First-principles data

Compound; Symmetry; Case; Theory; Remark; Result; measured
orthorhombic SiO2 (100); Pna21; 10.3 Å slab; PBE; -; E_surf 1.9 J/m2; SiO2 (phase not stated): mean surface energy 0.287 J/m² (surface free energy in vacuo)
orthorhombic Hf2AgLaO6; Pmn21; Cl(O) defect (site 3 of 4), substituted fraction x = 1/24; PBE; doubtful; substitution energy E_sub 4.2 eV; -
orthorhombic CoVZr2H6 (010); Amm2; 3.6 Å slab; PBE; -; E_surf 1.4 J/m2; -
TiO2(B); -; -; SevenNet-0+D3(BJ) (machine-learned potential); -; ΔHf -3.1 eV/atom; TiO2 (phase not stated): formation enthalpy -939.7 kJ/mol (298.15 K)
rhombohedral PbSiC2 (11-20); R3m; 6.8 Å slab; PBEsol+D3(BJ); -; EA 3.7 eV; -
monoclinic Ba2GeSe2TeS; Pm; -; r²SCAN; doubtful; effective mass of electrons 0.54 m_e; -
trigonal TiZrSi2O8; P3; -; rigid-ion Morse (force field); -; V/N 20 Å3/atom; -
orthorhombic PtSi (100); Pnma; 11.2 Å slab; PBEsol; -; electronic DOS in a window of about ±0.2 eV centered on the Fermi energy 0.270 states/eV per atom; -
MnWO4; P2/c; (001) surface, 10.0 Å film; SCAN; -; largest atomic spin magnetic moment 4.462 μB; -
ZrO2; -; (010) slab, thickness of about 8 Å, with substitution of the outermost Zr by Ti; LDA; -; computed band gap Eg 2.4 eV; -
monoclinic GeP; C2/m; nanosheet, 1L; PBE+D3(BJ); -; "mean NN distance 2.355 Å; geometric thickness (center to center of the outermost atoms) 4.978 Å; lattice parameter a 3.628 Å; b-axis lattice constant 21.20 Å"; -
rhombohedral Hg2AsI (11-20); R3m; 6.8 Å slab; PBE+D3; -; EA 3.7 eV; -
orthorhombic NbVO5; Pmc21; -; PBE; -; effective mass of electrons 1.16 m_e; -
t-Te (10-11); -; 8.4 Å slab; r²SCAN; -; workfunction 5.5 eV; Te (P3121): work function 4.95 eV
hcp Mg; P63/mmc; neutral Va(Mg) defect, supercell size: 36 atoms; r²SCAN; -; "average outward displacement of the defect's nearest neighbors -0.017 Å; largest atomic shift in the host crystal 0.022 Å"; -
tetragonal CrTiN2 (110); P4/mmm; 8.4 Å slab; PET-OMat-S (machine-learned potential); -; E_surf 0.9 J/m2; -